Computed values

Crystal & Space group & Case & Theory & Remark & Result & measured \\
\hline
Zr$_5$Sn$_4$(0001) & P6$_3$/mcm & - & r²SCAN & - & work function φ 3.72 eV & - \\
Zr$_4$Co$_2$In$_4$Pb & P2/m & - & r²SCAN & - & B$_0$ 97 GPa & - \\
C54 TiGe$_2$(101) & Fddd & - & r²SCAN & - & work function φ 4.31 eV & - \\
ZnZr$_6$N$_3$ & P2$_1$/m & - & derived from VASP (r2SCAN) and from the RPA on formation and cohesion (on r2SCAN's orbitals) & - & abs(ΔE$_f$(RPA) − ΔE$_f$(DFT)) 0.079 eV/atom & - \\
Sc$_3$RhC$_4$(010) & C2/m & - & r²SCAN & - & work function φ 2.00 eV & - \\
VCoB$_3$(010) & Cmcm & ISPIN = 1 & r²SCAN & - & surface formation energy 2.73 J/m2 & - \\
YCo6Ga6 & Immm & - & r²SCAN & the magnetic order is undecided & net magnetization 0.00 μB per atom & - \\
Cs$_2$PbBr$_4$ & I4/mmm & - & r2SCAN+rVV10 & - & formation energy from the elements -1.62 eV/atom & - \\
In3AlP4 & P-43m & - & r2SCAN+rVV10 & - & formation energy from the elements -0.44 eV/atom & - \\
GaAl2N3 & Cmc21 & - & G0W0 with spin-orbit coupling & - & computed VBM–CBM gap 5.36 eV & GaAl2N3 (alloy, P63mc): band gap = 4.87 eV (film, optical transmittance and reflectance) \\
ZnAlPS & R3m & - & HSE & - & computed VBM–CBM gap 3.00 eV & - \\
GeSi$_2$Se$_6$ & C2/c & - & r²SCAN & - & modulus of rigidity (G) 16 GPa; Young's modulus 39 GPa & - \\